First-principles data

Formula; Space group; Case; Theory; Remark; Result; measured
Zr2InN MAX phase; -; under uniaxial strain of +1% in the [0001] direction; DFT (LDA); -; DOS near E_F (about ±0.2 eV) 0.404 states/eV per atom; -
TcPdO4; P21/c, monoclinic; -; PBEsol+DMFT; -; "largest local d moment surviving at long times in the paramagnet 0.603 Bohr magnetons; instantaneous d-shell moment (maximum over sites) 1.808 Bohr magnetons; QP mass enhancement 1.544"; -
ordered PbS0.2Se0.8; Immm, orthorhombic; -; DFT-HSE06; -; "density ρ 7.992 g/cm³; mean nearest-neighbour (NN) spacing 3.045 Å; cell length a 4.329 Å; b lattice parameter 6.130 Å; c lattice constant 21.67 Å; ⟨d⟩ from the Pb site to its 6 NNs 3.064 Å"; -
InGaAl3O8; Cm, monoclinic; -; DFT-r2SCAN; -; "cell length a 10.31 Å; b lattice parameter 5.758 Å; c lattice constant 4.931 Å; density ρ 4.872 g/cm³; mean nearest-neighbour (NN) spacing 1.882 Å; conventional-cell β 113.6 deg"; -
KLaI4; P4/mmm, tetragonal; -; LAK; -; calculated energy gap 2.2 eV; -
fcc aluminium; -; -; DFT-HSE06; doubtful: the k-mesh, or the interpolation on it, may be too coarse; "Hill-averaged shear modulus G_H 23.08 GPa; Hill-averaged Young's modulus 63.29 GPa"; shear modulus = 27 GPa (fcc), Young's modulus = 70 GPa (fcc)
Cu2SnSb; P-6m2, hexagonal; in the Ni2SnSb lattice; OFR2; doubtful; ⟨v_F⟩ 9.039 10⁵ m/s; -
AuInSnTe4; I-4, tetragonal; -; DFT (LDA); doubtful: it includes the strain energy of another functional's geometry; formation enthalpy -0.1 eV/atom; -
YInC3N6; Cm, monoclinic; -; DFT-HSE06; -; "photon energy at which the absorption coefficient reaches 10 μm⁻¹ 4.260 eV; reflectivity at 589 nm 13.81 %; refractive index at a wavelength of 589 nm 2.183; extinction coefficient k at 589 nm 0.000; refractive index at a wavelength of 193 nm 2.474; extinction coefficient k at 193 nm 0.880"; -
TaPt4Se8Te2; P3m1, trigonal; -; r2SCAN+D3(BJ); without LO-TO splitting; top zone-centre optical mode 233 cm^-1; -
LaCoGe; P4/nmm, tetragonal; -; PBEsol+SOC; -; magnetic moment per atom 0.1 μ_B/atom; -
TiCl2; Fmm2; -; r2SCAN+D3(BJ); doubtful; harmonic mean of the directional hole effective masses 0.882 m0; -
MnRhCl6; C2, monoclinic; uud spin arrangement; r2SCAN+rVV10; -; magnetic moment per atom 0.2 μ_B/atom; -
RhPtCuAl3; Pmm2; -; BEEF-vdW; -; DOS near E_F (about ±0.2 eV) 0.536 states/eV per atom; -
Zr2Co3NiSi4; C222; -; SevenNet-l3i5 (machine-learned potential); -; "Hill-averaged shear modulus G_H 61.12 GPa; Hill-averaged Young's modulus 165.2 GPa; Hill-averaged Poisson ratio 0.351; isotropic aggregate V_P 6.432 km/s; S-wave velocity of the polycrystalline material 3.078 km/s; elastic-constant Debye temperature T_D 431.2 K"; -
BaSrCdP2; Cmc21, orthorhombic; -; PBEsol+D3(BJ); doubtful: it includes the strain energy of another functional's geometry; formation enthalpy -0.9 eV/atom; -
BePb5S4Te2; P3m1, trigonal; -; PET-MAD-S 1.6 (machine-learned potential); -; formation enthalpy -0.5 eV/atom; -
Cd3Zn2S5; I-4m2; -; DFT-HSE06; -; calculated E_g (direct) 2.522 eV; -
tetradymite-type Bi2Se2Te; -; under uniaxial strain of +1.2% in the [0001] direction; HSE06+D3; -; ⟨ε_⊥⟩ -0.154 %; -
KMnVF6; P312, trigonal; (0001) plane strained biaxially by -3%; LDA+U; -; magnetic moment per atom 0.8 μ_B/atom; -
ordered ZrSi0.5Ge0.5O4; I-4m2, tetragonal; -; DFT-PBEsol; -; compression modulus 212 GPa; -
Cu2AuGaSe4; I-42m, tetragonal; +2% (100) biaxial strain, out-of-plane dimension fixed; DFT-PBEsol; doubtful: the average over energy may be far from the value at the Fermi level itself, and can even change the other way; DOS near E_F (about ±0.2 eV) 0.632 states/eV per atom; -
zinc antimonate (ZnSb2O6); C2/m, monoclinic; -; DFT-HSE06; -; calculated energy gap 2.5 eV; ZnSb2O6 (P42/mnm): band gap = 3.31 eV (single crystal, 295 K, UV-vis absorption edge)
La2ScLuO6; Pm, monoclinic; -; MACE-MPA-0 (machine-learned potential); -; formation enthalpy -3.6 eV/atom; -